DFT results

Formula; Symmetry; System; Functional; Calculated smallest direct gap [eV]; experiment
NaBiTe2 (11-20) surface; No. 160; 10.5 Å thin film; DFT (PBEsol); 1.042; -
Cs2FI (100) surface; No. 127; 4.4 Å thin film; hybrid DFT (HSE06); 3.269; -
rhombohedral In2O3 (0001) surface; -; 7.3 Å thin film; HSE06@PBE; 3.032; bulk In2O3 (cubic bixbyite, Ia-3): band gap 2.7 eV (single crystal, photoemission)
α-PbO2-type TiO2; -; -; SCAN; 2.980; TiO2 (anatase, I41/amd): smallest direct gap 3.5 eV